| Crystal | Symmetry | Theory | Volume per atom [Å³/atom] | observed |
|---|---|---|---|---|
| orthorhombic Ba2Mg2GeN4 | No. 72 | r²SCAN | 15.7 | - |
| 3R-ZrCl2 | R3m | vdW-DF3-opt2 | 21.1 | volume 21.33 Å³/atom (diffraction) |
| monoclinic Cs2YCuBr6 | No. 8 | r²SCAN | 34.6 | - |
| monoclinic NaZr2N3 | No. 12 | r²SCAN | 12.4 | - |
| orthorhombic AuSbSe | No. 29 | r2SCAN+D4 | 25.9 | - |
| monoclinic KGaCr2O8 | No. 12 | r2SCAN+rVV10 | 14.2 | - |
| tetragonal Na8PdBi7Sb2 | No. 123 | r2SCAN+rVV10 | 26.5 | - |
| rhombohedral ordered CsBr2.25Cl0.75 | No. 160 | r2SCAN+rVV10 | 34.5 | - |
| trigonal MgZr2CN2 | No. 164 | r²SCAN | 12.1 | - |
| tetragonal Li2Be2AsP | No. 129 | r²SCAN | 13.7 | - |
| cubic Ba4Mg3Ge20 | No. 223 | r²SCAN | 24.4 | - |
| tetragonal LiSr2TcO6 | No. 87 | r²SCAN | 12.0 | - |
| rhombohedral Nb2CSe2 | No. 166 | r2SCAN+rVV10 | 17.5 | - |
| Li2HfN2 | P-3m1 | optB86b-vdW | 9.9 | - |
| hexagonal Ca2Ga2I | No. 194 | r2SCAN+rVV10 | 26.8 | - |
| monoclinic WOSCl | No. 5 | r²SCAN | 20.3 | - |
| Al3PS3 | Cm | optB86b-vdW | 20.8 | - |
| PdZr3S6 | R-3 | r²SCAN | 20.9 | - |
| orthorhombic TlAgTeO3 | No. 45 | r2SCAN+rVV10 | 17.4 | - |
| orthorhombic Sn2O3 | No. 31 | LDA | 14.6 | - |
| monoclinic CsGaH3 | No. 12 | r2SCAN+rVV10 | 21.7 | - |
| trigonal CaBe2Sb2 | No. 164 | r²SCAN | 22.2 | - |
| tetragonal Mg4Hg2In2Te | No. 139 | r²SCAN | 23.0 | - |
| orthorhombic Li5Pt2 | No. 65 | r2SCAN+rVV10 | 13.9 | - |
| rhombohedral NiFe2TiO6 | No. 146 | r2SCAN+U | 10.1 | - |
| trigonal KBa | No. 164 | r²SCAN | 71.7 | - |
| InPb2Sn2 | I4/mmm | LDA | 27.0 | - |
| tetragonal CsClF | No. 139 | rev-vdW-DF2 | 28.4 | - |
| trigonal Ba3Ga3SbSi2O14 | No. 150 | r²SCAN | 14.2 | - |
| Ca4SbCl5 | C2/m | r2SCAN+rVV10 | 29.2 | - |
| Li3FeF6 | R-3 | HSE06 | 10.2 | - |
| ScZr3Ni2 | Cmcm | r²SCAN | 18.3 | - |